Within optB86b-vdW, benitoite (BaTiSi3O9) is found to have a unit-cell parameter a of 6.660 Å and a lattice parameter c of 9.836 Å. When it is measured, a = 6.64, c = 9.754 Å (benitoite, low-pressure hexagonal, single crystal, 294 K, single-crystal X-ray diffraction).
Within GGA-PBE, half-Heusler titanium cobalt antimonide is found to have a unit-cell parameter a of 5.892 Å. Experimentally, it has a = 5.882 Å (half-Heusler, MgAgAs type, ceramic, 300 K, X-ray powder diffraction with Ge standard).
Within HSEsol, C54 titanium disilicide is found to have a unit-cell parameter a of 4.746 Å, a lattice parameter b of 8.166 Å and a lattice parameter c of 8.429 Å. In the lab, TiSi2 (Fddd) shows a = 4.8, b = 8.27, c = 8.55 Å (quoted from Rosenkranz and Frommeyer, on the paper's own axes).
Within QSGW with the vertex, vacancy-ordered double perovskite Rb2TeBr6 [Fm-3m] (on the r2SCAN+rVV10 structure) is found to have a calculated minimum direct energy gap of 3.72 eV.